DFT results

crystal & space group & case & functional & remark & result & measured \\
\hline
monoclinic MnPd₄Pt & C2/m & ε_biax = +2% in the (001) plane & HSE06 hybrid DFT & - & theoretical Eg 0.00 eV & - \\
monoclinic Zr₂PtNiSi₄ & Pm & ε_biax = +3% in the (100) plane & r2SCAN meta-GGA & - & theoretical Eg 0.00 eV & - \\
Sc2LiCu2 & I4/mmm & - & GGA-PBEsol & - & average DOS within approximately ±0.2 eV of the Fermi level 0.502 states/eV per atom; polycrystalline shear modulus in the Voigt-Reuss-Hill approximation 32.42 GPa; polycrystalline Young's modulus (Hill) 81.62 GPa; elastic stiffness constant C11 96.43 GPa; elastic stiffness constant C12 53.38 GPa; elastic stiffness constant C13 41.07 GPa & - \\
tetragonal Zr₂Ta₂FeCo & P42₁2 & - & GGA-PBEsol & - & lattice parameter a 6.104 Å; unit-cell edge length c 5.234 Å; volumetric mass density 11.22 g cm⁻³; mean nearest-neighbour distance 2.577 Å & - \\
rhombohedral ZnAl₂SnO₆ & R3 & - & DD-r²SCANH & - & theoretical lowest direct band-gap energy E_dir 5.831 eV; median of the optical transition energies 14.26 eV & - \\
Ni12AlP3 & P4/mmm & at 3 GPa & HSE06 hybrid DFT & - & theoretical Eg 0.00 eV & - \\
monoclinic Na₂PdNiO₄ & P2/m & 120° spiral spin structure & AM05 & - & average DOS within approximately ±0.4 eV of the Fermi level 0.427 states/eV per atom; maximum site-projected spin moment 1.379 Bohr magnetons; energy measured from the state obtained with initially parallel spins 19.00 meV per Ni atom & - \\
CdScAu & P-62m & - & r2SCAN meta-GGA & - & volumetric mass density 9.812 g cm⁻³; mean nearest-neighbour distance 2.840 Å; lattice parameter a 7.770 Å; unit-cell edge length c 3.441 Å; Cd-site bond length averaged over the 12 nearest neighbours 3.092 Å & - \\
hexagonal Y₂H₂BrI₃ & P-6m2 & ordering with P3m1 symmetry, 15% of pairs unlike & PET-OMAD-S (machine-learned potential) & doubtful: it includes the strain energy of another functional's geometry & ΔE relative to the P3m1 ordered structure (20% unlike pairs) 0.418 meV atom⁻¹ & - \\
triclinic C₂₀H₁₆Br₂ & P-1 & - & HSE06+D3 & - & theoretical lowest direct band-gap energy E_dir 4.339 eV & - \\
orthorhombic MgCdHfO₄ & Imma & - & r2SCAN meta-GGA & - & theoretical lowest direct band-gap energy E_dir 3.265 eV & - \\
hexagonal neptunium(III) bromide & P6₃/m & ε_biax = +2.4% in the (0001) plane & LDA+U & - & atomic volume 28.9 Å^3/atom & unstrained NpBr3 (P63/m): volume = 29.73 Å³/atom (diffraction) \\
orthorhombic Ag₂Co₅Cu & Cmmm & - & DFT-LDA & - & average DOS within approximately ±0.2 eV of the Fermi level 1.254 states/eV per atom; degree of spin polarisation around EF -75.29 %; polycrystalline shear modulus in the Voigt-Reuss-Hill approximation 71.94 GPa; polycrystalline Young's modulus (Hill) 193.5 GPa; maximum site-projected spin moment 1.630 Bohr magnetons; magnetocrystalline anisotropy energy (positive for an easy axis) 0.088 meV atom⁻¹ & - \\
monoclinic FeCoPtNi & P2/m & ε_biax = +1% in the (100) plane & GGA-PBEsol & - & lattice parameter a 4.321 Å; length of lattice vector b 2.660 Å; unit-cell edge length c 4.445 Å; volumetric mass density 12.59 g cm⁻³; mean nearest-neighbour distance 2.537 Å; shortest Co–neighbor distance in the first coordination shell 2.537 Å & - \\
rhombohedral Mn₂CuC & R-3m & - & GGA-PBEsol & - & net magnetization 1.07 Bohr magnetons per atom & - \\
trigonal TiSi₃TaC₅ & P3m1 & - & GGA-PBEsol & - & atomic volume 11.6 Å^3/atom & - \\
tetradymite-type Bi2SeTe2 & R-3m & - & DFT-LDA & - & enthalpy of formation -0.28 eV per atom & formation enthalpy = -101.6 kJ/mol, or -0.2106 eV/atom (powder, 298 K, EMF of concentration cells) \\
Ir2PbB2 & I4/mmm & - & r2SCAN meta-GGA & doubtful & average DOS within approximately ±0.2 eV of the Fermi level 0.465 states/eV per atom & - \\
trigonal SrSbAsO₆ & P312 & +1.5% shear, axes [1-100] and [0001] & DD-RSH-CAM & - & theoretical lowest direct band-gap energy E_dir 6.986 eV; median of the optical transition energies 13.93 eV & - \\
CO2 & P42/mnm & at 2 GPa & GW (G₀W₀@PBE) & - & theoretical Eg 10.22 eV & - \\
tetragonal ferric antimonate & I4₁md & ε_biax = +2.4% in the (001) plane & HSE06 hybrid DFT & - & lattice parameter a 6.700 Å; unit-cell edge length c 6.070 Å; volumetric mass density 5.888 g cm⁻³; mean nearest-neighbour distance 1.970 Å; shortest Fe–neighbor distance in the first coordination shell 1.977 Å; first-shell Fe bond distance (max.) 2.067 Å & unstrained FeSbO4 (rutile, P42/mnm): density = 6 g/cm³ (powder) \\
orthorhombic CuAu₃Ag₂In₄Sn₂ & Fmm2 & - & HISS & - & theoretical Eg 0.00 eV & - \\
trigonal PbMg₅Se₄Te₂ & P3m1 & - & r2SCAN meta-GGA & - & orientationally averaged effective hole mass (harmonic average) 0.554 m_0 & - \\
monoclinic Sn₂CrTe₆ & C2/m & - & PBEsol+DMFT & - & largest local d moment surviving at long times in the paramagnet 3.366 Bohr magnetons; maximum equal-time d-shell moment 3.588 Bohr magnetons & - \\